ZrPdSb (Pnma): calculated and measured properties

Volume
- calculated, PET-OMAD-S (machine-learned potential): 19.21 Å³/atom
- calculated, MS-PBEl: 19.51 Å³/atom
- calculated, PET-OMat-S (machine-learned potential): 19.96 Å³/atom
- calculated, DFT-PBEsol: 19.2 Å³/atom
- calculated, r²SCAN+rVV10: 19.5 Å³/atom
- calculated, DFT-r2SCAN: 19.71 Å³/atom
- calculated, DFT-PBE: 19.97 Å³/atom
- calculated, DFT-HSE06: 19.49 Å³/atom
- experiment: 19.17 Å³/atom (diffraction)